DFT results

According to r2SCAN+rVV10, boron arsenide (P-6m2, No. 187) has a calculated smallest direct gap of 0.885 eV. Measurements on BAs (F-43m) find a smallest direct gap of 4.12 eV (298 K, ellipsometry).
At the PBEsol on HSE06 bands+SOC level, AlBN2 (R3m, No. 160) shows a hole mobility at 300 K (in the basal plane) of 52.79 cm²/(V s), a hole mobility at 300 K (along c) of 11.16 cm²/(V s), a hole mobility at 300 K (in the strained plane, on average) of 31.97 cm²/(V s) and a hole mobility at 300 K (normal to the strained plane) of 52.79 cm²/(V s).
According to GGA-PBEsol, In2ScN3 (P-3m1, No. 164) has a lowest optical phonon at the zone centre (negative if imaginary) of 107.1 cm⁻¹.
According to PBEsol on HSE06 bands+SOC, beta-silicon carbide (+3% biaxial strain in the (110) plane) has an electron mobility at 300 K (mean over directions) of 1717 cm²/(V s), an electron mobility at 300 K (in the strained plane, on average) of 1802 cm²/(V s), an electron mobility at 300 K (normal to the strained plane) of 1548 cm²/(V s), a hole mobility at 300 K (mean over directions) of 385.1 cm²/(V s), a hole mobility at 300 K (in the strained plane, on average) of 165.6 cm²/(V s) and a hole mobility at 300 K (normal to the strained plane) of 823.9 cm²/(V s). In the lab, unstrained SiC (F-43m) shows an electron mobility of 800 cm²/(V s) (295 K, Hall mobility). In the lab, unstrained SiC (β (cubic), F-43m) shows a hole mobility of 50 cm²/(V s).